Calculated properties

When gahnite (Al2O4Zn) (gap: G0W0) is calculated with the Bethe-Salpeter equation (on r2SCAN's bands, from G0W0's gap), the calculated first bright exciton energy (based on the G0W0 gap) is 6.82 eV.

We ran r2SCAN+U on orthorhombic perovskite CrLaO3 and found that its volume per atom is 11.8 Å^3/atom. As measured, it has a volume of 11.77 Å³/atom (diffraction).

We ran r2SCAN on the (001) face of tetragonal Ru5Sc4Ta (space group P4/mmm, #123) and found that its surface energy is 2.18 J/m^2.

We ran r2SCAN+rVV10 on orthorhombic InScSe3 (space group Cmc2_1, #36) and found that its net magnetic moment μ is 0.00 Bohr magnetons per atom.

When tetragonal Ag2SiTe4Zn (space group I-4, #82) is calculated with G₀W₀@r2SCAN (with r2SCAN's spin-orbit coupling added), the calculated direct bandgap Eg,dir (G0W0 with SOC) is 1.51 eV and the calculated minimum direct gap minus fundamental gap from G0W0 with spin-orbit coupling is 0.00 eV.

When a dilute Ru dopant in monoclinic CNTa4 (space group C2/m, #12) is calculated with r2SCAN, the dissolution energy of ruthenium is 1.38 eV, the enthalpy of dissolution per Ru atom at saturation is 1.81 eV and the Ru-induced volume change per dopant atom is -0.7 Å3.

When cubic MoTc2Ti (space group Fm-3m, #225) is calculated with r2SCAN, the ΔEf is -0.40 eV atom⁻¹.

When orthorhombic AuBiK2 (space group Cmcm, #63) is calculated with r2SCAN, the volume per atom is 35.4 Å^3/atom.

When monoclinic BaMo3O10 (space group P2_1/c, #14) is calculated with an optimally tuned hybrid (PBE-based, with a spin-orbit correction), the calculated lowest direct band gap minus fundamental band gap from the optimally tuned hybrid is 0.04 eV.

We ran r2SCAN on CeRuPN (space group P4/nmm) and found that its volumetric mass density is 7.26 g cm⁻³, its formation energy with respect to competing phases is -62 meV/atom, its cohesive energy per atom is 5.95 eV atom⁻¹ and its Fermi-level density of states is 0.35 per eV per atom.

When the (131) face of orthorhombic In3Pd (space group Cmcm, #63) is calculated with r2SCAN, the vacuum work function is 4.14 eV.

We ran the study of a defect (r2SCAN+rVV10, against HSE06's band edges) on As on Se's site in Ge4Se9 (space group Pca21) and found that its defect formation enthalpy at mid-gap EF under the growth conditions most favourable to the defect is 1.53 eV.